DFT results

Calculations on CrMn2Se3 (space group C2/m) with GGA-PBE yield a density of electronic states g(E) within roughly 0.4 eV on either side of the Fermi level of 0.483 states/eV per atom, a spin polarisation in the vicinity of the Fermi level of -50.16 % and a maximum local spin moment of 3.762 μ_B.

Calculations on MgZn2SeTe2 (space group Cm) with GGA-PBEsol yield a lowest optical phonon frequency at Γ (imaginary shown as negative) of 32.64 cm^-1.

With GGA-PBE, we obtain for AgIn₂ intermetallic (space group No. 160) (-1.5% uniaxial deformation along [11-20]) a mean atomic volume of 23.9 Å³/atom. Experimentally, unstrained AgIn2 (I4/mcm) has a volume of 22.17 Å³/atom (diffraction).

With PET-OMat-S (machine-learned potential), we obtain for Ti₂Hf₂VN₅ (titanium hafnium vanadium nitride) (space group No. 107) a formation energy per atom of -1.62 eV atom⁻¹.

With GGA-PBE, we obtain for a sheet of MoW₃Se₆Te₂ (uniaxial strain of -1% in the sheet plane, transverse to the shortest primitive vector) (remark: doubtful) a CBM depth below vacuum of 3.38 eV.

With GGA-PBE, we obtain for pyrochlore Lu2Zr2O7 (space group Fd-3m) a formation energy per atom of -3.48 eV atom⁻¹.

Calculations on InS (indium monosulfide) (space group No. 58) with MACE-MPA-0 (machine-learned potential) (remark: doubtful: it relaxed to a cell whose proportions differ from the given one's by over 8%) yield a formation energy per atom of -0.51 eV atom⁻¹. In experiments on it, the formation enthalpy is -140.6 kJ/mol (298 K).

Calculations on ordered Hf₀.₅Zr₀.₅C (space group No. 123) (-2.4% uniaxial deformation along [001]) with GGA-PBEsol yield a density of electronic states g(E) within roughly 0.2 eV on either side of the Fermi level of 0.140 states/eV per atom, a strain energy per atom of 11.78 meV per atom and a uniaxial stress (tension positive) of -13.00 GPa.